Ca3HgN (space group Pm-3m, #221) was studied in r2SCAN, where its volume equals 23.2 Å³ per atom.
Within r2SCAN+rVV10, LuCuTe2 (space group P2/m, #10) is found to have a volume of 26.6 Å³ per atom.
Within r2SCAN, SrHgTi2O6 (space group P42/nmc) is found to have a volume of 11.6 Å³ per atom.
Within HSE06+D3, Hg3Se2Br2 (space group Pmc2_1, #26) is found to have a volume of 30.4 Å³ per atom. Measurements on Hg3Se2Br2 (C2/m) find a volume of 28.79 Å³/atom (diffraction).
alpha-MnSe (space group Fm-3m, #225) was studied in r2SCAN, where its volume equals 19.9 Å³ per atom. Experiment gives it a volume of 20.66 Å³/atom (diffraction).
Within r2SCAN+rVV10, Zr2Pb2AsS2 (space group P-3m1, #164) is found to have a volume of 25.0 Å³ per atom.
Within r2SCAN+rVV10, CsIF (space group I4/mmm, #139) is found to have a volume of 33.1 Å³ per atom.
Rb5Ag3Cr4O16 (space group P-3m1, #164) was studied in r2SCAN+rVV10, where its volume equals 15.8 Å³ per atom.